Computed values

compound	symmetry	theory	remark	result	expt.
ordered Ba₀.₅Sr₀.₅S	R3̄m	r2SCAN+rVV10	-	gap slope with pressure -35.8 meV/GPa; calculated gap slope with log volume 1.79 eV; calculated least direct gap slope with log volume 2.06 eV; hydrostatic bulk modulus 50.1 GPa	-
C₄H₆CdN₈S₂	P2₁/c	r2SCAN+rVV10	-	gap slope with pressure 12.0 meV/GPa; calculated gap slope with log volume -0.29 eV; hydrostatic bulk modulus 24.3 GPa	-
C₁₃H₁₁NSSe	P1̄	r2SCAN+rVV10	-	gap slope with pressure -95.7 meV/GPa; calculated gap slope with log volume 1.10 eV; calculated least direct gap slope with log volume 1.15 eV; hydrostatic bulk modulus 11.5 GPa	-
Ca₂TiVO₆	P2₁/c	r2SCAN+U	-	gap slope with pressure -12.6 meV/GPa; calculated gap slope with log volume 2.39 eV; calculated least direct gap slope with log volume 0.92 eV; log moment slope with log volume 0.40; hydrostatic bulk modulus 190 GPa	-
MgV2O4	Cm	r2SCAN+U	-	gap slope with pressure -11.5 meV/GPa; calculated gap slope with log volume 2.06 eV; calculated least direct gap slope with log volume 1.90 eV; log moment slope with log volume 0.24; hydrostatic bulk modulus 180 GPa	-
Mg₃MnO₄	I4/mmm	r2SCAN+U	-	gap slope with pressure 22.8 meV/GPa; calculated gap slope with log volume -3.71 eV; calculated least direct gap slope with log volume -4.36 eV; log moment slope with log volume 0.09; hydrostatic bulk modulus 163 GPa	-
Rb2Li2ZrTe4	C222	r2SCAN+rVV10	-	gap slope with pressure -115 meV/GPa; calculated gap slope with log volume 1.84 eV; calculated least direct gap slope with log volume 1.84 eV; hydrostatic bulk modulus 16.0 GPa	-
Sr₂Bi₂O₅	P2₁/m	r2SCAN	-	gap slope with pressure -16.0 meV/GPa; calculated gap slope with log volume 0.75 eV; calculated least direct gap slope with log volume 0.53 eV; hydrostatic bulk modulus 46.5 GPa	-
CaB2O2(OH)4	C2/c	r2SCAN	-	gap slope with pressure 88.7 meV/GPa; calculated gap slope with log volume -6.55 eV; calculated least direct gap slope with log volume -5.84 eV; hydrostatic bulk modulus 73.8 GPa	-
Sc₃MoO₇	C222₁	r2SCAN+U	-	gap slope with pressure -0.4 meV/GPa; calculated gap slope with log volume 0.06 eV; calculated least direct gap slope with log volume -1.64 eV; log moment slope with log volume 0.21; hydrostatic bulk modulus 166 GPa	-
C₁₂H₉GdN₂O₈	Cc	r2SCAN+rVV10	-	gap slope with pressure -25.2 meV/GPa; calculated gap slope with log volume 0.64 eV; calculated least direct gap slope with log volume 0.64 eV; log moment slope with log volume 0.00; hydrostatic bulk modulus 25.2 GPa	-
Tl₃AsS₃	R3m	r2SCAN+rVV10	-	gap slope with pressure -175 meV/GPa; calculated gap slope with log volume 4.54 eV; calculated least direct gap slope with log volume 4.54 eV; hydrostatic bulk modulus 25.9 GPa	-
paraguanajuatite (bismuth triselenide)	-	r2SCAN+rVV10	-	gap slope with pressure -136 meV/GPa; calculated gap slope with log volume 4.19 eV; calculated least direct gap slope with log volume 4.19 eV; hydrostatic bulk modulus 30.9 GPa	bulk modulus 32.9 GPa (powder, equation-of-state fit)
SbP2O7	P21	r2SCAN	-	gap slope with pressure 58.9 meV/GPa; calculated gap slope with log volume -1.82 eV; calculated least direct gap slope with log volume -1.36 eV; log moment slope with log volume -1.51; hydrostatic bulk modulus 30.9 GPa	-
AgFe(SeO₄)₂	C2/m	r2SCAN+U	-	gap slope with pressure 8.4 meV/GPa; calculated gap slope with log volume -0.27 eV; calculated least direct gap slope with log volume -0.23 eV; log moment slope with log volume 0.00; hydrostatic bulk modulus 31.7 GPa	-
Mn₃Sc₃S₈	C2/m	r2SCAN	-	gap slope with pressure -13.4 meV/GPa; calculated gap slope with log volume 1.00 eV; calculated least direct gap slope with log volume 0.74 eV; log moment slope with log volume 0.23; hydrostatic bulk modulus 75.0 GPa	-
K2NaInP2	Ibam	r2SCAN+rVV10	-	gap slope with pressure 127 meV/GPa; calculated gap slope with log volume -3.57 eV; calculated least direct gap slope with log volume -3.84 eV; hydrostatic bulk modulus 28.2 GPa	-
Sr₂YMnS₅	Cmc2₁	r2SCAN	-	gap slope with pressure 3.2 meV/GPa; calculated gap slope with log volume -0.15 eV; calculated least direct gap slope with log volume 0.09 eV; log moment slope with log volume 0.05; hydrostatic bulk modulus 47.0 GPa	-
Cs₃In₂Cl₉	R3̄c	r2SCAN+rVV10	-	gap slope with pressure 11.6 meV/GPa; calculated gap slope with log volume -0.21 eV; calculated least direct gap slope with log volume -0.21 eV; hydrostatic bulk modulus 18.1 GPa	-
ilmenite cadmium titanium oxide	-	r2SCAN	-	gap slope with pressure 18.0 meV/GPa; calculated gap slope with log volume -3.01 eV; calculated least direct gap slope with log volume -2.57 eV; hydrostatic bulk modulus 167 GPa	CdTiO3 (phase not stated): bulk modulus 214 GPa
CuMnSbO₆	P4₂nm	r2SCAN+U	-	gap slope with pressure 19.8 meV/GPa; calculated gap slope with log volume -4.18 eV; calculated least direct gap slope with log volume -3.83 eV; log moment slope with log volume 0.30; hydrostatic bulk modulus 211 GPa	-
AgMgGaSe₃	Cm	r2SCAN+rVV10	-	gap slope with pressure 49.9 meV/GPa; calculated gap slope with log volume -2.77 eV; calculated least direct gap slope with log volume -2.91 eV; hydrostatic bulk modulus 55.6 GPa	-
tetragonal praseodymium vanadate	I4₁/amd	r2SCAN	4f levels left out	gap slope with pressure 9.0 meV/GPa; calculated gap slope with log volume -1.09 eV; calculated least direct gap slope with log volume -1.09 eV; hydrostatic bulk modulus 121 GPa	-
C₈H₂₄O₄P₂S	P4₂/nmc	r2SCAN+rVV10	-	gap slope with pressure 156 meV/GPa; calculated gap slope with log volume -2.80 eV; calculated least direct gap slope with log volume -2.79 eV; hydrostatic bulk modulus 18.0 GPa	-
CuRhSnS₄	Imma	r2SCAN	-	gap slope with pressure 4.5 meV/GPa; calculated gap slope with log volume -0.44 eV; calculated least direct gap slope with log volume -1.39 eV; hydrostatic bulk modulus 95.9 GPa	-
TbS₂ (terbium disulfide)	P2₁/c	r2SCAN	4f levels left out	gap slope with pressure -52.9 meV/GPa; calculated gap slope with log volume 4.58 eV; calculated least direct gap slope with log volume 3.62 eV; hydrostatic bulk modulus 86.5 GPa	-
wurtzite indium(III) antimonide	-	r2SCAN+rVV10	-	gap slope with pressure 127 meV/GPa; calculated gap slope with log volume -5.78 eV; calculated least direct gap slope with log volume -5.78 eV; hydrostatic bulk modulus 45.4 GPa	InSb (F-43m): pressure slope of the gap 150 meV/GPa (direct gap at zone centre), bulk modulus 48.1 GPa (single crystal, 0 K, ultrasonic pulses)
LiNiCoF6	P42nm	r2SCAN+U	-	gap slope with pressure -18.3 meV/GPa; calculated gap slope with log volume 1.67 eV; calculated least direct gap slope with log volume 1.38 eV; log moment slope with log volume 0.05; hydrostatic bulk modulus 91.3 GPa	-
double perovskite cesium sodium yttrium fluoride	-	r2SCAN	-	gap slope with pressure 169 meV/GPa; calculated gap slope with log volume -6.46 eV; calculated least direct gap slope with log volume -6.46 eV; hydrostatic bulk modulus 38.2 GPa	-
ordered Sn₀.₂₅Ge₀.₇₅O₂	Immm	r2SCAN	-	gap slope with pressure 49.1 meV/GPa; calculated gap slope with log volume -11.2 eV; calculated least direct gap slope with log volume -11.2 eV; hydrostatic bulk modulus 228 GPa	-
Na2C2	I41/acd	r2SCAN	-	gap slope with pressure -23.3 meV/GPa; calculated gap slope with log volume 0.74 eV; calculated least direct gap slope with log volume 0.57 eV; hydrostatic bulk modulus 31.8 GPa	-
PTeCl₉	Ima2	r2SCAN+rVV10	-	gap slope with pressure 17.7 meV/GPa; calculated gap slope with log volume -0.24 eV; calculated least direct gap slope with log volume -0.39 eV; hydrostatic bulk modulus 13.8 GPa	-